* Mg3Ru2 (P4132), biaxial ε∥ = +1%, (001) plane: PET-OMAD-S (machine-learned potential) average volume per atom 16.5 Å³ per atom [expt.: unstrained Mg3Ru2 (P4132): volume 16.63 Å³/atom (diffraction)]
* TiPdGe2 (Pmn21), +3.38% [001]/[100] shear strain: PBEsol theoretical bandgap 0.00 eV
* TlO4I (F-43m): PBE theoretical bandgap 2.62 eV
* TaWCN (R3m): PBEsol average volume per atom 10.6 Å³ per atom
* YMnSi (P4/nmm): r²SCAN (remark: doubtful: it includes the strain energy of another functional's geometry) formation energy per atom -0.60 eV/atom
* PbSi3C2Ge2 (P3m1): r²SCAN (remark: doubtful: it includes the strain energy of another functional's geometry) formation energy per atom 0.23 eV/atom
* titanium disulphide (P63/mmc), 4 GPa: r²SCAN (remark: doubtful: it includes the strain energy of another functional's geometry) H − H(P42/nmc) -175.6 meV per atom
* Co7PtPd6 (P4/mmm), 16 GPa: MACE-MPA-0 (machine-learned potential) average volume per atom 12.5 Å³ per atom
* cubic barium metatitanate (Pm-3m), +5.4% [001]/[110] shear strain: HSE06 theoretical Eg (direct) 2.983 eV [expt.: unstrained BaTiO3 (Pm-3m): band gap 3.41 eV (thermal gap from high-temperature equilibrium conductivity (above 600 C), conductivity minimum vs PO2)]
* HfSSe (P3m1), +4.5% [1-100]/[11-20] shear strain: LDA (remark: without LO-TO splitting) highest Γ-point phonon frequency 312 cm^-1
* SnGe3Se4 (Cmmm): PET-OMAD-S (machine-learned potential) arithmetic mean of the Voigt and Reuss shear moduli 28.78 GPa, Hill-averaged Young's modulus 73.35 GPa
* hafnium titanate (P21): PBEsol theoretical Eg (direct) 2.798 eV